First-principles data

Compound; Symmetry; System; experiment; Theory; Remark; Result
CsCl-type CsI; Pm-3m; (110) surface, 9.6 Å film; -; DFT-PBEsol; -; surface energy 0.1 J/m²
Sc2MnS3; Immm; -; -; DFT-PBEsol; not the ground state; magnetic moment 0.7 μ_B/atom
(110) gamma''-iron mononitride surface; -; thickness t = 5.9 Å; -; DFT-r2SCAN; doubtful; surface energy 1.7 J/m²
(100) Ta2AsP surface; Imm2; thickness t = 10.1 Å; -; optB86b-vdW; doubtful: it includes the strain energy of another functional's geometry; surface energy 2.7 J/m²
romarchite (tin monoxide); -; nanosheet, 4 monolayers; SnO (P4/nmm): ionisation energy = 4.65 eV (film, p-type, measured in air, photoelectron spectroscopy in air); PBE+D3(BJ); -; ionization energy 4.2 eV
beta-bismuth monoiodide; -; substitutional Sn on the Bi site (5-fold site), 1-in-12 replacement; -; PBE+D3; doubtful; "net spin magnetization integrated over the cell 0.500 μ_B; largest local magnetic moment (spin contribution) 0.217 μ_B"
(001) iridium surface; -; thickness t = 3.8 Å; -; DFT-PBE; -; D(E) averaged from about 0.2 eV below to about 0.2 eV above E_F 1.784 states/eV per atom
Ta2B; Pbcn; (001) surface, 8.4 Å film; -; PET-OMat-S (machine-learned potential); -; surface energy 3.0 J/m²
PbSi2Ge3; P3m1; (11-20) surface, 4.1 Å film; -; DFT-PBE; -; surface energy 0.7 J/m²
GeC; R-3m; (11-20) surface, 13.0 Å film; -; DFT-PBE; -; surface energy 1.3 J/m²
Sn4S5Se3; P1; substitutional P on the S site (site 5 of 5), 1-in-10 replacement; undoped SnS1.25Se0.75 (alloy, P-3m1): optical gap = 1.71 eV (300 K, piezoreflectance); HSE03; -; "calculated max. energy gap near E_F 0.411 eV; net spin magnetization integrated over the cell 1 μ_B; largest local magnetic moment (spin contribution) 0.249 μ_B"
(100) tetragonal rutile vanadium dioxide surface; -; thickness t = 9.1 Å; VO2 (P21/c): work function = 4.81 eV; DFT-PBEsol; -; work function Φ 5.7 eV